orthorhombic Al₃Ga₅P₈ [Amm2], uniaxially strained by -1% along [001] / HSE06 / mean atomic volume: 20.3 Å3/atom
MgSnO3 [P4mm] / PBEsol / mean atomic volume: 13.7 Å3/atom
D019 Co₃Mo / PET-OMat-S (machine-learned potential) / mean atomic volume: 11.4 Å3/atom; vs measured: volume 11.69 Å³/atom (diffraction)
orthorhombic Si₃Ti₂Zr₃ [Cmcm], ε_biax = -0.5% in the (100) plane / r²SCAN / mean atomic volume: 17.8 Å3/atom
orthorhombic MoNb₂O₈ [Cmm2], at a pressure of 7.5 GPa / PET-OMat-S (machine-learned potential) / mean atomic volume: 13.9 Å3/atom
monoclinic C₆H₆IP [P2₁/m], uniaxially strained by -2.4% along [010] / r²SCAN+D3(BJ) / mean atomic volume: 13.1 Å3/atom
Mg2TeSO8 [P-4m2] / PBEsol / mean atomic volume: 23.0 Å3/atom
trigonal Ag₂BiIn₅Ni₂ [P3m1] / LDA / mean atomic volume: 20.1 Å3/atom